First-principles data

r2SCAN-L run on CoAlSi [P21/m] finished: density of states within about 0.2 eV of the Fermi level = 0.485 states/eV per atom
r²SCAN run on AlGaCu2O2Se2 [C2, monoclinic] finished: density of states within about 0.2 eV of the Fermi level = 0.029 states/eV per atom
AM05 run on A15 V3Si [Pm-3n], -3% uniaxial strain along [110] finished: density of states within about 0.2 eV of the Fermi level = 1.353 states/eV per atom, energy relative to the unstrained cell = 4.246 meV/atom, uniaxial stress, positive in tension = -5.219 GPa
SCAN run on Al2TlCo3 [P4/mmm, tetragonal], on the lattice of Co3GeAl2 finished: density of states within about 0.2 eV of the Fermi level = 0.570 states/eV per atom
HSE run on Co3YB2 [P6/mmm, hexagonal] finished: density of states within about 0.2 eV of the Fermi level = 0.322 states/eV per atom
DFT-LDA run on YSrBa2 [Pmmm, orthorhombic] finished: density of states within about 0.2 eV of the Fermi level = 1.069 states/eV per atom, mean Fermi velocity = 2.795 10⁵ m/s
rVV10 run on AlCu4Mg [F-43m, cubic] finished: density of states within about 0.2 eV of the Fermi level = 0.472 states/eV per atom
r2SCAN+D3(BJ)-ATM+SOC run on PtIrTi4 [P4/mmm, tetragonal] finished: density of states within about 0.2 eV of the Fermi level = 0.493 states/eV per atom
vdW-DF-cx run on ZrZn3 [P63/mmc] finished: density of states within about 0.2 eV of the Fermi level = 0.414 states/eV per atom
r2SCAN+SOC run on Ba2N2H [C2/c, monoclinic], +1% biaxial strain in the (001) plane finished: density of states within about 0.2 eV of the Fermi level = 0.390 states/eV per atom, energy relative to the unstrained cell = 0.507 meV/atom, mean in-plane stress, positive in tension = 0.387 GPa
optB88-vdW run on Sc3MgGa2 [P4/mmm] finished: density of states within about 0.2 eV of the Fermi level = 0.671 states/eV per atom
vdW-DF-cx run on Ti [P6/mmm], -2.4% uniaxial strain along [1-100] (remark: doubtful: the average over energy may be far from the value at the Fermi level itself, and can even change the other way) finished: density of states within about 0.2 eV of the Fermi level = 0.998 states/eV per atom
GGA-PBEsol run on Rh3Cu [P4/mmm, tetragonal], on the lattice of IrRh3 finished: density of states within about 0.2 eV of the Fermi level = 1.109 states/eV per atom, mean Fermi velocity = 3.622 10⁵ m/s, Drude plasma energy (mean over directions) = 6.395 eV, Drude plasma energy (in the basal plane) = 6.750 eV, Drude plasma energy (along c) = 5.618 eV, resistivity times mean free path, ρλ (mean over directions) = 6.113 10⁻¹⁶ Ω m²
r²SCAN run on CoCaGeSi2 [I4mm, tetragonal] finished: density of states within about 0.2 eV of the Fermi level = 0.347 states/eV per atom
r²SCAN run on Hg2Pb2SeTe3 [R-3m, rhombohedral], on the lattice of Pb2Sn2SeTe3 (remark: doubtful) finished: density of states within about 0.2 eV of the Fermi level = 0.253 states/eV per atom
r²SCAN run on PtNb7 [I4/mmm, tetragonal], on the lattice of V7Pt finished: density of states within about 0.2 eV of the Fermi level = 0.617 states/eV per atom
DFT-LDA run on Y2CuAl [Fm-3m] finished: density of states within about 0.2 eV of the Fermi level = 0.952 states/eV per atom, mean Fermi velocity = 2.336 10⁵ m/s, shear modulus (Hill average) = 31.57 GPa, Young's modulus (Hill average) = 83.12 GPa, elastic constant C11 = 100.9 GPa, elastic constant C12 = 62.88 GPa
LDA+SOC run on dicobalt boride [I4/mcm, tetragonal] finished: density of states within about 0.2 eV of the Fermi level = 1.133 states/eV per atom, largest spin moment on one atom = 0.850 μB, largest orbital moment on one atom, in size = 0.033 μB [observed: ordered moment = 0.764 μB (for Co, saturation magnetization)]
DFT-LDA run on SnTi3C [Pm-3m, cubic] finished: density of states within about 0.2 eV of the Fermi level = 1.177 states/eV per atom
HSE run on Ru2LuP2 [I4/mmm, tetragonal] finished: density of states within about 0.2 eV of the Fermi level = 0.254 states/eV per atom
SCAN+rVV10 run on MnZr3O [Pm-3m, cubic] finished: density of states within about 0.2 eV of the Fermi level = 0.744 states/eV per atom, spin polarisation near the Fermi level = -36.35 %, largest spin moment on one atom = 3.868 μB
r²SCAN run on orthorhombic copper germanium selenide, -0.5% biaxial strain in the (001) plane finished: density of states within about 0.2 eV of the Fermi level = 0.123 states/eV per atom, energy relative to the unstrained cell = 0.259 meV/atom, mean in-plane stress, positive in tension = -0.395 GPa
mBEEF run on AuSn2In [I4/mmm], on the lattice of AuAg2In finished: density of states within about 0.2 eV of the Fermi level = 0.349 states/eV per atom
vdW-DF-cx run on Pt2Mo [Immm, orthorhombic] finished: density of states within about 0.2 eV of the Fermi level = 0.626 states/eV per atom, mean Fermi velocity = 5.229 10⁵ m/s
HSE run on CuIr2Ta [I4/mmm, tetragonal], -0.8% biaxial strain in the (001) plane finished: density of states within about 0.2 eV of the Fermi level = 0.322 states/eV per atom, mean Fermi velocity = 7.876 10⁵ m/s, energy relative to the unstrained cell = 1.409 meV/atom, mean in-plane stress, positive in tension = -1.913 GPa
revTPSS run on Sn2Pd [Fm-3m, cubic], -3% uniaxial strain along [001] finished: density of states within about 0.2 eV of the Fermi level = 0.386 states/eV per atom, mean Fermi velocity = 9.460 10⁵ m/s, uniaxial stress, positive in tension = -1.795 GPa
AM05 run on Y2TiIn2 [Immm], on the lattice of Y2ScIn2 (remark: doubtful: a missing or small moment may come from starting with too little spin, or none) finished: density of states within about 0.2 eV of the Fermi level = 1.511 states/eV per atom, largest spin moment on one atom = 0.000 μB
r²SCAN run on BaPd2Al [P63/mmc] finished: density of states within about 0.2 eV of the Fermi level = 0.440 states/eV per atom
r²SCAN run on CaSrBa2 [F-43m, cubic] finished: density of states within about 0.2 eV of the Fermi level = 1.369 states/eV per atom, Drude plasma energy (mean over directions) = 1.601 eV, resistivity times mean free path, ρλ (mean over directions) = 55.89 10⁻¹⁶ Ω m²
GGA-PBEsol run on Sc2TeS [R3m, rhombohedral], -1% biaxial strain in the (11-20) plane (remark: doubtful: the average over energy may be far from the value at the Fermi level itself, and can even change the other way) finished: density of states within about 0.2 eV of the Fermi level = 0.200 states/eV per atom
r²SCAN run on W4Ti [R-3m, rhombohedral] finished: density of states within about 0.2 eV of the Fermi level = 0.448 states/eV per atom
GGA-PBEsol run on Cu2Pd [C2/m, monoclinic], at 4 GPa finished: density of states within about 0.2 eV of the Fermi level = 0.349 states/eV per atom